First-principles data

compound  symmetry  theory  mean atomic volume [Å3/atom]  observed
NiSi4P3  Pmm2, #25  r²SCAN  17.9  -
Ba3Ge4  Immm, #71  r²SCAN  30.7  Ba3Ge4 (Cmmm): volume = 31.12 Å³/atom (diffraction)
Nb6GeSb  Pm-3, #200  r²SCAN  17.8  -
Ca4BeSi2N6  Fddd, #70  r²SCAN  12.9  -
PtSi2As2  Pmmn, #59  r²SCAN  21.2  -
Cs2U2O7  C2/m  GGA-PBEsol  19.5  -
CuBe2BS4  Pmc21, #26  r²SCAN  14.3  -
SrSiN2  Pna21, #33  r²SCAN  13.6  SrSiN2 (P21/c): volume = 13.71 Å³/atom (150 K, diffraction)
TlSCl7  P3, #143  r²SCAN  35.4  -
Y2MgGa2  P4/mbm, #127  rev-vdW-DF2  23.1  -
AsPSe3  P3, #143  r²SCAN+rVV10  23.9  -
SrGa2GeO6  C2/m, #12  HSE  13.0  -
Ti3NbGa2  P-3m1, #164  r²SCAN  16.1  -
Hf7O10F8  P2/m  HSE  13.7  -
NaB2PO6  P43, #78  r²SCAN  9.9  -
Sn2SiSe4  Pc  r²SCAN  31.7  -